Cr₂AlInSe₆ (Cm), ferromagnetic by sX-LDA => calculated band gap 0.2 eV
chalcopyrite AgGaTe₂, [110] axis strained uniaxially by +1% by r2SCAN+rVV10 => calculated band gap 0.7 eV [experiment: unstrained AgGaTe2 (I-42d): band gap 1.15 eV]
RuPt (Pmma), on the lattice of FePt by DFT-HSE06 => calculated band gap 0.0 eV
SrY₂S₃ (P3̄m1), P3m1 atomic arrangement with 33% mixed pairs by HSEsol => calculated band gap 0.0 eV
alpha-CF₄ (C2/c), at 1 gigapascals by r2SCAN+D4 => calculated band gap 10.5 eV
B₂ClBr₅ (Pm), at 2 gigapascals by HSE06+D3 => calculated band gap 4.7 eV
MgMnCo₂ (R3̄m), in the unit cell of MgMnRh₂ by DFT-r2SCAN => calculated band gap 0.0 eV
C₁₈H₁₂ClN₃O₃ (P1̄), at 2 gigapascals by GW (G0W0@r2SCAN) => calculated band gap 3.8 eV
Tl2CuAuI6 (I4/mmm) by CAM-B3LYP => calculated band gap 3.3 eV
AgIn2F7 (R-3m), -0.75% uniaxial strain along [0001] by DFT-HSE06 => calculated band gap 2.8 eV
C₁₈H₁₂CuS₁₂ (P1̄), -0.75% biaxial strain parallel to (010) by PBEsol+D3(BJ) => calculated band gap 0.0 eV
Pd₃Zn (Fm3̄m) by DFT-HSE06 => calculated band gap 0.0 eV